Simulation summary

wurtzite SiGe, -4.5% uniaxial strain along [11-20] by GFN1-xTB (tight binding) (remark: without LO-TO splitting) -> maximum zone-center phonon frequency (no LO-TO splitting) 353 cm^-1 [expt.: Si0.5Ge0.5 (diamond-type random alloy, Fd-3m): highest zone-centre phonon 490 cm⁻¹ (film, 300 K, Raman scattering)]
CuPt-ordered Ga2PAs, on the lattice of Al2PAs by DFT-LDA (remark: without LO-TO splitting) -> maximum zone-center phonon frequency (no LO-TO splitting) 357 cm^-1
K2TaNbO6 (space group P4/mmm), -1.2% uniaxial strain along [001] by GGA-PBE (remark: without LO-TO splitting) -> maximum zone-center phonon frequency (no LO-TO splitting) 833 cm^-1
PbInI3 (space group Cmcm, #63) by r²SCAN (remark: without LO-TO splitting) -> maximum zone-center phonon frequency (no LO-TO splitting) 103 cm^-1